Task: estimate the MACE-MPA-0+D3(BJ) (machine-learned potential) result for rhombohedral USc<sub>6</sub>O<sub>12</sub> [R-3] (remark: without LO-TO splitting).
Answer: highest phonon wavenumber at q = 0 (without LO–TO splitting) 721 cm⁻¹

Task: estimate the rVV10 result for C7H5IO2 [P21] (at 3 GPa) (remark: without LO-TO splitting).
Answer: highest phonon wavenumber at q = 0 (without LO–TO splitting) 3154 cm⁻¹

Task: estimate the r2SCAN result for rhombohedral LaKSSe [R3m] (remark: without LO-TO splitting).
Answer: highest phonon wavenumber at q = 0 (without LO–TO splitting) 221 cm⁻¹

Task: estimate the MACE-MPA-0 (machine-learned potential) result for CdZn7Te8 [R3m] (remark: without LO-TO splitting).
Answer: highest phonon wavenumber at q = 0 (without LO–TO splitting) 181 cm⁻¹

Task: estimate the PET-OMat-S (machine-learned potential) result for Y2CoNi3Si4 [P-4m2] (remark: without LO-TO splitting).
Answer: highest phonon wavenumber at q = 0 (without LO–TO splitting) 359 cm⁻¹

Task: estimate the HSE06 result for tetragonal KCoBa<sub>2</sub>N [P4/mmm] (remark: without LO-TO splitting).
Answer: highest phonon wavenumber at q = 0 (without LO–TO splitting) 552 cm⁻¹

Task: estimate the HSE06+D3 result for CO2 [Pa-3] (at 2 GPa) (remark: without LO-TO splitting).
Answer: highest phonon wavenumber at q = 0 (without LO–TO splitting) 2467 cm⁻¹
Experiment gives CO2 (alpha-CO2 (cubic), Pa-3) a highest zone-centre phonon of 2344 cm⁻¹ (film, 65 K, infrared transmission spectroscopy).

Task: estimate the PBEsol result for orthorhombic GaIn<sub>3</sub>N<sub>3</sub>Sb [Amm2] (remark: without LO-TO splitting).
Answer: highest phonon wavenumber at q = 0 (without LO–TO splitting) 529 cm⁻¹

Task: estimate the HISS result for NbCu2 [Immm] (remark: without LO-TO splitting).
Answer: highest phonon wavenumber at q = 0 (without LO–TO splitting) 230 cm⁻¹

Q: What does PBEsol give for BaAu2HfSe4 [I222] (remark: without LO-TO splitting)?
A: The highest phonon wavenumber at q = 0 (without LO–TO splitting) is 233 cm⁻¹.

Q: What does PET-MAD-S 1.6 (machine-learned potential) give for orthorhombic ordered Ta<sub>0.5</sub>Nb<sub>0.5</sub>N [Imm2] (remark: without LO-TO splitting)?
A: The highest phonon wavenumber at q = 0 (without LO–TO splitting) is 571 cm⁻¹.

Task: estimate the PET-OMat-S (machine-learned potential) result for tetragonal CoTa<sub>2</sub>Si<sub>2</sub> [P4/mbm] (remark: without LO-TO splitting).
Answer: highest phonon wavenumber at q = 0 (without LO–TO splitting) 475 cm⁻¹

Q: What does PET-OMat-S (machine-learned potential) give for tetragonal AlNi<sub>4</sub> [I4/m] (remark: without LO-TO splitting)?
A: The highest phonon wavenumber at q = 0 (without LO–TO splitting) is 328 cm⁻¹.

Q: What does PET-MAD-S 1.6 (machine-learned potential) give for a sheet of B2NSb (+2.25% biaxial strain in its plane) (remark: without LO-TO splitting)?
A: The highest phonon wavenumber at q = 0 (without LO–TO splitting) is 1125 cm⁻¹.

Q: What does GFN1-xTB (tight binding) give for orthorhombic PbSi<sub>5</sub>Ge<sub>6</sub> [C222] (remark: without LO-TO splitting)?
A: The highest phonon wavenumber at q = 0 (without LO–TO splitting) is 325 cm⁻¹.

Task: estimate the PBEsol result for NaSr3Pd [I4mm] (remark: without LO-TO splitting).
Answer: highest phonon wavenumber at q = 0 (without LO–TO splitting) 149 cm⁻¹

Task: estimate the PET-OMat-S (machine-learned potential) result for orthorhombic Pb<sub>2</sub>CaTe<sub>3</sub> [Immm] (remark: without LO-TO splitting).
Answer: highest phonon wavenumber at q = 0 (without LO–TO splitting) 155 cm⁻¹

Q: What does PET-OMat-S (machine-learned potential) give for trigonal Cd<sub>3</sub>Pb<sub>3</sub>SSe<sub>5</sub> [P3m1] (remark: without LO-TO splitting)?
A: The highest phonon wavenumber at q = 0 (without LO–TO splitting) is 211 cm⁻¹.

Q: What does SG4 give for rhombohedral MoTa<sub>4</sub> [R-3m] (remark: without LO-TO splitting)?
A: The highest phonon wavenumber at q = 0 (without LO–TO splitting) is 209 cm⁻¹.

Task: estimate the r2SCAN result for Zr2FeSi3 [P63/mmc] (remark: without LO-TO splitting).
Answer: highest phonon wavenumber at q = 0 (without LO–TO splitting) 427 cm⁻¹

Q: What does SevenNet-l3i5 (machine-learned potential) give for tetragonal AlFe<sub>2</sub>ScO<sub>6</sub> [P4/mmm] (remark: without LO-TO splitting)?
A: The highest phonon wavenumber at q = 0 (without LO–TO splitting) is 709 cm⁻¹.

Task: estimate the MACE-MPA-0 (machine-learned potential) result for monoclinic Li<sub>3</sub>Ni<sub>7</sub> [C2/m] (remark: without LO-TO splitting).
Answer: highest phonon wavenumber at q = 0 (without LO–TO splitting) 476 cm⁻¹

Task: estimate the PBEsol result for IrSb [P63mc] (remark: without LO-TO splitting).
Answer: highest phonon wavenumber at q = 0 (without LO–TO splitting) 237 cm⁻¹

Task: estimate the PBEsol result for SrMg4Ag5 [P4/mmm] (remark: without LO-TO splitting).
Answer: highest phonon wavenumber at q = 0 (without LO–TO splitting) 265 cm⁻¹